Ba3LaMo3O12 (space group R3c) / r2SCAN+U / bulk elastic modulus 37 GPa
VMo2N4 (space group Pm) / r²SCAN / volume per atom 10.3 Å³/atom
KOsO3 (space group R-3) / r²SCAN / total magnetic moment per atom 0.00 μB/atom
BeSn2N2 (space group P1) / r2SCAN+rVV10 / total magnetic moment per atom 0.00 μB/atom
AuAl5Si4 (space group P-4m2) / r²SCAN / volume per atom 19.5 Å³/atom
CaPd5C3 (space group P3) / r²SCAN / total magnetic moment per atom 0.00 μB/atom
tantalum dioxide (TaO2) (space group P21/c) / the learned potential PET-MAD, at its own relaxed structure and not DFT's / volume V after geometry optimisation with a machine-learned force field 11.57 Å³/atom / E_f (MLIP energies, MLIP-relaxed geometries) -2.836 eV per atom / energy relative to competing phases from a machine-learning potential at its own optimized geometries 52 meV per atom; vs experimental value: TaO2 (I41/a): volume 11.31 Å³/atom (diffraction)
BeCdSn2As2 (space group P63mc) / r2SCAN+rVV10 / volumetric mass density 5.31 g cm⁻³ / formation energy with respect to competing phases 277 meV per atom / E_coh 2.94 eV per atom / D(E_F) 0.12 per eV per atom